DFT results

Task: estimate the DFT (PBEsol) result for Co7 Fe2 Pt3 [C2/m].
Answer: cell volume per atom 11.9 Å3/atom

Task: estimate the rev-vdW-DF2 result for Ni1 Sb4 Te7 [P3̄m1] (P = 4 GPa).
Answer: cell volume per atom 27.4 Å3/atom

Q: What does r2SCAN+rVV10 give for Al6 Ga2 Ir1 [P6̄2m]?
A: The cell volume per atom is 16.3 Å3/atom.

Q: What does rVV10 give for Pd3 Se7 Ta1 Te1 [Pm] (+2.4% [001] uniaxial strain)?
A: The cell volume per atom is 23.1 Å3/atom.

Q: What does DFT (r2SCAN) give for As4 Ba2 Mg1 Zn1 [I4̄m2]?
A: The cell volume per atom is 25.8 Å3/atom.

In the lab, U (Cmcm) shows a volume of 20.75 Å³/atom (diffraction).
Task: estimate the PBEsol+SOC result for α-metallic uranium.
Answer: cell volume per atom 19.3 Å3/atom

As measured, Pu2O2S (P-3m1) has a volume of 18.13 Å³/atom (diffraction).
Task: estimate the HSE12s result for Pu₂O₂S (plutonium(III) oxysulfide) [P3̄m1].
Answer: cell volume per atom 18.3 Å3/atom

Q: What does DFT (PBEsol) give for Al2 Mn3 Pd1 Zr2 [P3m1] (-1.6% equibiaxial strain in (101̄0))?
A: The cell volume per atom is 15.7 Å3/atom.

Task: estimate the r2SCAN+D3(BJ)-ATM result for As3 Ba2 Cu3 Sr1 [R32] (+1% [112̄0] uniaxial strain).
Answer: cell volume per atom 23.9 Å3/atom

Task: estimate the DFT (r2SCAN) result for Ag2 Ga1 La4 Pb1 [R3̄m].
Answer: cell volume per atom 28.8 Å3/atom

Q: What does DFT (r2SCAN) give for HfZrRh4 [F-43m]?
A: The cell volume per atom is 16.3 Å3/atom.

Task: estimate the rev-vdW-DF2 result for Ge1 Sn2 Te6 [R3̄].
Answer: cell volume per atom 30.1 Å3/atom

Q: What does SevenNet-l3i5 (machine-learned potential) give for Fe1 Zn1 [P4/mmm]?
A: The cell volume per atom is 12.8 Å3/atom.

Task: estimate the DFT (r2SCAN) result for ZrIr3Ge2Si2 [Pm].
Answer: cell volume per atom 16.9 Å3/atom

As measured, S (R-3) has a volume of 23.56 Å³/atom (183 K, diffraction).
Q: What does r2SCAN+D3(BJ) give for cyclohexasulfur (sulphur)?
A: The cell volume per atom is 23.1 Å3/atom.

Q: What does hybrid DFT (HSE06) give for ZrPt5Co2 [I4/mmm] (no spin)?
A: The cell volume per atom is 14.5 Å3/atom.

Q: What does rev-vdW-DF2 give for Pt3 S8 Sn1 [C2/m] (-1.2% equibiaxial strain in (100))?
A: The cell volume per atom is 19.5 Å3/atom.

Task: estimate the MACE-MPA-0 (machine-learned potential) result for Lu2SbO2 [I4/mmm].
Answer: cell volume per atom 18.4 Å3/atom

Q: What does SevenNet-0+D3(BJ) (machine-learned potential) give for As2 S1 Te2 [P2/m]?
A: The cell volume per atom is 25.4 Å3/atom.

Task: estimate the GFN1-xTB (tight binding) result for Pb7 Se3 Te4 [R3̄m] (R3̄m-ordered, unlike-pair fraction 29%).
Answer: cell volume per atom 28.3 Å3/atom

Q: What does DFT (PBEsol) give for As4 Ca2 Ir3 [P4mm]?
A: The cell volume per atom is 18.6 Å3/atom.

Q: What does DFT (PBEsol) give for Ag1 Sc1 Se2 [P3m1]?
A: The cell volume per atom is 22.9 Å3/atom.

Q: What does DFT (r2SCAN) give for Ag1 Al5 Cu4 [P4/mmm] (+2.4% [110] uniaxial strain)?
A: The cell volume per atom is 13.7 Å3/atom.

Task: estimate the DFT (PBEsol) result for Co5 Nb4 Ni3 [Pm].
Answer: cell volume per atom 12.3 Å3/atom